Simulation summary

Q: What does HSE06+D3 give for α-lanthanum sesquisulfide?
A: The volume per atom is 23.9 Å3/atom.
In the lab, it shows a volume of 25.78 Å³/atom (diffraction).

Q: What does r²SCAN+rVV10, at 300 K with vibrations give for rhombohedral Ge₈STe₇ (R3m, rhombohedral)?
A: The equilibrium volume at 300 K (r2SCAN + phonons) is 26.88 Å3/atom.

Task: estimate the HSE06 result for monoclinic F₅HfRb (P2₁/c, monoclinic).
Answer: theoretical Eg^dir 9.13 eV and theoretical band gap including spin-orbit coupling 9.08 eV

Q: What does r²SCANh give for cubic HgO₄Sc₂ (Fd-3m, cubic) (remark: without LO-TO splitting)?
A: The highest phonon wavenumber at q = 0 (without LO–TO splitting) is 638 1/cm.

Q: What does r2SCAN give for monoclinic C₃Ti₂Zr₂ (C2/m, monoclinic)?
A: The ΔEf is -0.93 eV atom⁻¹.

Task: estimate the r2SCAN result for monoclinic Bi₇F₁₁O₅ (C2, monoclinic).
Answer: theoretical Kane energy EP of the lowest direct interband transition 0.29 eV

Q: What does r2SCAN give for the (331) face of L21 Fe₂SnTi?
A: The surface energy σ is 1.78 J m⁻².

Task: estimate the r2SCAN result for Ba5O(AsO4)3 (P63/m).
Answer: magnetization M 0.00 μB per atom

Task: estimate the HSE06 result for orthorhombic O₅SnZr₂ (Cmmm, orthorhombic).
Answer: magnetization M 0.00 μB per atom

Task: estimate the r²SCAN with independent particles and HSE06's gap result for LiGaS2 (Pna21).
Answer: Abbe number 21.4, polarization anisotropy of the absorption onset 0.18 eV, independent-particle electronic dielectric constant 4.62, photovoltaic efficiency limit for an absorber thickness of 500 nm 0.0 % and abs. coeff. (589 nm) 0.00 per μm

Q: What does Boltzmann equation in r²SCAN+rVV10 give for rhombohedral AlBiO₃?
A: The off-diagonal fraction κOD/κL at 300 K (BTE, r2SCAN) is 12.22 %, the maximum-to-minimum directional phonon thermal conductivity ratio at 300 K from vdW-corrected r²SCAN is 1.08, the minimum over directions of the lattice thermal conductivity (LTC) at 300 K using r²SCAN with a dispersion correction is 4.91 W/m-K, the mean fractional phonon linewidth ⟨Γ/ω⟩ at T = 300 K from vdW-corrected r²SCAN is 3.6 % and the Tr(κL)/3 at 300 K from DFT (r2SCAN) and the Boltzmann transport equation is 5.04 W/m-K.

Q: What does HSE06 give for trigonal MgO₈RaSi₂Sr₂ (P-3m1, trigonal)?
A: The theoretical bandgap energy is 6.41 eV.

Task: estimate the r2SCAN result for monoclinic B₂O₅SrZn (C2, monoclinic).
Answer: static dielectric constant ε0 7.8

Q: What does HSE06 give for cubic Ca₆S₈Zr (Fm-3m, cubic)?
A: The theoretical Eg^dir is 3.08 eV.

Task: estimate the HSE06+D3 result for tetragonal Ba₃I₂O₅Sc₂ (I4/mmm, tetragonal).
Answer: magnetization M 0.00 μB per atom

Task: estimate the r²SCAN+rVV10 result for the (101) face of orthorhombic GaPr₂ (Pnma, orthorhombic).
Answer: surface energy σ 1.09 J m⁻²

Task: estimate the r2SCAN result for tetragonal Ba₂MoO₄ (I4/mmm, tetragonal).
Answer: highest magnetic moment on any atom 0.91 Bohr magnetons, μ0M 0.00 T, Fermi-level spin polarization magnitude 0.00 % and magnetic energy difference ΔE = E_other − EFM (lowest-energy other order) -59 meV per magnetic atom

Q: What does r²SCAN+U give for rhombohedral InNi₂O₆Sb (R3, rhombohedral)?
A: The K0 is 186 GPa.

Task: estimate the r2SCAN result for SrAu2O4 (I41/a).
Answer: κL along the highest-κ direction at 300 K (r2SCAN, BTE) 16.84 W/m-K

Task: estimate the AMSET in r²SCAN with spin-orbit coupling result for orthorhombic AgAlCd₂Se₄ (Pmn2₁, orthorhombic) (temperature: 300, carriers: holes, doping: 19).
Answer: μp at 300 K from AMSET 14 cm2/V·s, Seebeck coefficient calculated with AMSET at 300 K and a hole concentration of 10¹⁹ cm⁻³ 321 μV/K and AMSET-calculated p-type power factor maximized over carrier concentration at 300 K 8.6 μW/(cm K²)

Q: What does r²SCANh give for orthorhombic Ge₃O₈Sn (Immm, orthorhombic)?
A: The ε_inf is 3.89, the lowest zone-centre optical mode frequency is 137 1/cm and the maximum phonon frequency ω_max at Γ (with NAC) is 875 1/cm.

Task: estimate the Boltzmann equation in r²SCAN+rVV10 result for orthorhombic Cd₂S₃Zn (Imm2, orthorhombic).
Answer: ratio of largest to smallest principal lattice thermal conductivity at 300 K from the phonon Boltzmann equation at the r²SCAN level 1.21, 300 K lattice thermal conductivity (LTC) in the lowest-κ direction from r2SCAN Boltzmann transport calculations 8.49 W/m-K, mean fractional phonon linewidth ⟨Γ/ω⟩ at T = 300 K from vdW-corrected r²SCAN 0.9 % and Tr(κL)/3 at 300 K from DFT (r2SCAN) and the Boltzmann transport equation 9.28 W/m-K

Q: What does r²SCAN+U give for the (110) surface of FeTiSbO6 (P42nm)?
A: The valence band maximum below the vacuum level is 7.65 eV.

Task: estimate the Boltzmann equation in r²SCAN result for Na6CdCl8 (Fm-3m) (temperature: 150, grain: 20).
Answer: Tr(κL)/3 at 150 K from DFT (r2SCAN) and the Boltzmann transport equation 3.01 W/m-K, 150 K lattice thermal conductivity (LTC) in the lowest-κ direction from r2SCAN Boltzmann transport calculations 3.01 W/m-K, ratio of largest to smallest principal lattice thermal conductivity at 150 K from the phonon Boltzmann equation at the r²SCAN level 1.00, average phonon broadening relative to mode frequency at 150 K from the BTE with the r2SCAN functional 1.74 %, off-diagonal fraction κOD/κL at 150 K (BTE, r2SCAN) 10.92 % and κl,avg at T = 150 K and grain size d = 20 nm from r²SCAN Boltzmann transport calculations 1.64 W/m-K